First-principles data

WC predicts that cubic Ag2O (at a pressure of 12 GPa) has a volume per atom of 15.9 A^3/atom. When Ag2O (Pn-3m) at ambient pressure is measured, the volume is 17.50 Å³/atom (diffraction).

PBE predicts that anatase (TiO2) has a volume per atom of 11.7 A^3/atom. In experiments on it, the volume is 11.36 Å³/atom (diffraction).

PBE+D3 gives wurtzite CdSe (P63mc) a volume per atom of 28.4 A^3/atom. Experimentally, it has a volume of 28.05 Å³/atom (diffraction).

LDA predicts that L21 ScPd2Al has a volume per atom of 15.2 A^3/atom.

PBEsol predicts that Ga2AlNAs2 (#119) (+2% isotropic strain within the (001) plane) has a volume per atom of 18.7 A^3/atom.

PW91 predicts that calcite CaCO3 (R-3c) (+0.8% biaxial strain in the (0001) plane) has a volume per atom of 12.7 A^3/atom. Experimentally, unstrained CaCO3 (R-3c) has a volume of 12.20 Å³/atom (diffraction).

WC predicts that BeZnSe2 (R3m) has a volume per atom of 19.6 A^3/atom.

r2SCAN gives zinc-blende BeS (#216) a volume per atom of 14.5 A^3/atom.

PBE+D3 predicts that ZnTe has a volume per atom of 28.4 A^3/atom. Experimentally, it has a volume of 28.22 Å³/atom (diffraction).

PBEsol predicts that Na2MoO4 (Fd-3m) has a volume per atom of 13.4 A^3/atom. When it is measured, the volume is 13.50 Å³/atom (298 K, diffraction).

PBEsol predicts that NbAlC (#129) has a volume per atom of 13.0 A^3/atom.

SevenNet-l3i5 (machine-learned potential) gives rock-salt ScS a volume per atom of 17.8 A^3/atom. Experiment gives ScS (Fm-3m) a volume of 17.23 Å³/atom (diffraction).